Simulation summary

SG4 gives C6H4Br2S (P21/c) (at 1.5 GPa) (remark: doubtful) an average electron effective mass of 5.79 m_e.

DFT (PBEsol) gives intermetallic CrPt3 (P63/mmc) (up-down-up-down spin configuration) (remark: doubtful) an E − E(FM start) of 7.333 meV per Cr atom.

DFT (PBEsol) predicts that W3Cr2 (P4/mmm) has a formation energy from the elements of 0.05 eV atom⁻¹.

DFT (r2SCAN) predicts that the ruthenium indium oxide RuInO4 (P21/c) (+3% (001) biaxial strain) has a spin polarization near EF of 54.17 %, a largest local spin magnetic moment μ_spin of 1.997 μ_B and a mean in-plane normal stress in the tension-positive convention of 7.190 GPa.

DFT (PBEsol) predicts that TiRb2ClBr5 (I4mm) has a cell volume per atom of 30.6 Å3/atom.

PET-OMAD-S (machine-learned potential) predicts that Ga2InP2Sb (Imm2) (+1.5% (010) biaxial strain) has an energy relative to the unstrained structure of 3.801 meV/atom and a mean in-plane normal stress in the tension-positive convention of 1.683 GPa.

DFT (PBEsol) predicts that AlB2-type CrB2 (+0.5% [0001] uniaxial strain) has a cell volume per atom of 7.5 Å3/atom. Experimentally, unstrained CrB2 (P6/mmm) has a volume of 7.82 Å³/atom (diffraction).

DFT (r2SCAN) predicts that the barium yttrium nitride BaY2N2 (I4/mmm) has a cell volume per atom of 22.6 Å3/atom.

PET-OMat-S (machine-learned potential) gives Mn3PtPdNi7 (Pmmm) (at 3 GPa) a cell volume per atom of 12.0 Å3/atom.

WC gives Ga5N4P (I-4m2) (under biaxial strain of +1% in the (001) plane, other dimensions fixed) a D(E) averaged from about 0.2 eV below to about 0.2 eV above EF of 0.046 states/eV per atom.

SCAN predicts that intermetallic Mn3Pt (Pm-3n) (remark: not the ground state; doubtful: it includes the strain energy of another functional's geometry) has a formation energy from the elements of -0.19 eV atom⁻¹.

PBEsol+DMFT predicts that MoTe2 (P63mc) has a long-time d-shell moment in the paramagnet (maximum over sites) of 0.126 μ_B, a maximum short-time (τ = 0) d-shell moment of 1.834 μ_B and a QP mass enhancement of 1.153.

DFT (r2SCAN) gives B3 MgS (remark: doubtful: two programs disagree under PBEsol; without LO-TO splitting) a top zone-centre optical mode of 336 cm⁻¹. In the lab, MgS (Fm-3m) shows a highest zone-centre phonon of 240 cm⁻¹ (infrared spectroscopy).

DFT-LDA predicts that MnNi5Al (P4/mmm) (remark: not the ground state) has a computed Eg of 0.00 eV.

DFT (r2SCAN) gives intermetallic RhNi3Cu4 (I4/mmm) (remark: doubtful) a c44 of 107.4 GPa, a polycrystalline Poisson's ratio ν (Hill average) of 0.361, a polycrystalline longitudinal sound velocity of 5.297 km/s, an isotropic aggregate VS of 2.469 km/s and a Debye temperature from elastic constants of 367.6 K.

DFT (PBEsol) predicts that ordered BaLaCuSe1.5S1.5 (Pm) has a computed lowest direct bandgap of 0.725 eV.

SevenNet-0 (machine-learned potential) predicts that intermetallic Ru9Rh (P-6m2) (remark: without LO-TO splitting) has a top zone-centre optical mode of 248 cm⁻¹.

DFT-LDA gives Pb3SeO6 (R-3) a computed Eg of 1.44 eV.

AM05 predicts that intermetallic Zr6PtSn (Pm-3) has a formation energy from the elements of -0.51 eV atom⁻¹.

PET-OMAD-S (machine-learned potential) gives the silver aluminum titanium selenide AgAlTiSe4 (I-4) a compression modulus of 27 GPa.

vdW-DF-cx gives CdHg3S2Te2 (R3m) a formation energy from the elements of -0.28 eV atom⁻¹.

DFT (PBEsol) gives VCuO2 (P63/mmc) (on the lattice of ScCuO2) a mean distance to the closest neighbouring atom of 1.920 Å and a mean bond length between the V site and its 6 nearest neighbours of 2.082 Å.

hybrid DFT (HSE06) gives the strontium molybdenum sulfide SrMoS4 (I41/amd) (+1.5% (001) biaxial strain) a computed Eg of 1.90 eV.

DFT (r2SCAN) predicts that SnCdCu2S3Se (Cc) has a D(E) averaged from about 0.4 eV below to about 0.4 eV above EF of 0.307 states/eV per atom and an E_rel (reference: Cm ordering, 67% unlike pairs) of 84.12 meV/atom.

PET-OMat-S (machine-learned potential) predicts that FePb2SbO6 (Fm-3m) (remark: not the ground state) has a modulus of rigidity (Hill average) of 73.85 GPa, an aggregate Young's modulus Y (VRH) of 190.2 GPa, a c11 of 228.7 GPa, a c12 of 110.0 GPa, a c44 of 85.45 GPa and a polycrystalline Poisson's ratio ν (Hill average) of 0.288.

AM05 gives the potassium ruthenium bismuth oxide KRuBi2O6 (R3) a D(E) averaged from about 0.2 eV below to about 0.2 eV above EF of 0.516 states/eV per atom, a spin polarization near EF of -32.12 % and a largest local spin magnetic moment μ_spin of 0.645 μ_B.

rVV10 gives CSe2 (Pbcn) (at 2 GPa) a cell volume per atom of 24.6 Å3/atom.

DFT (PBEsol) gives Ru3NiGa4 (R-3m) a formation energy from the elements of -0.38 eV atom⁻¹.

GW (G0W0@PBEsol) gives intermetallic TiRh (P4/mmm) (-2% (001) biaxial strain) a computed Eg of 0.00 eV. As measured, unstrained TiRh (phase not stated) has a band gap of 0 eV (a metal, no gap).

PET-MAD-S 1.6 (machine-learned potential) predicts that intermetallic Pd7Tl (Fm-3m) has a cell volume per atom of 15.7 Å3/atom.

hybrid DFT (HSE06) gives AgC2N3 (Pnma) (+3% (001) biaxial strain) a computed lowest direct bandgap of 5.184 eV.

rVV10 gives P4S9 (P21/c) (+2% [100] uniaxial strain) (remark: doubtful: two programs disagree under rVV10) an average electron effective mass of 1.71 m_e.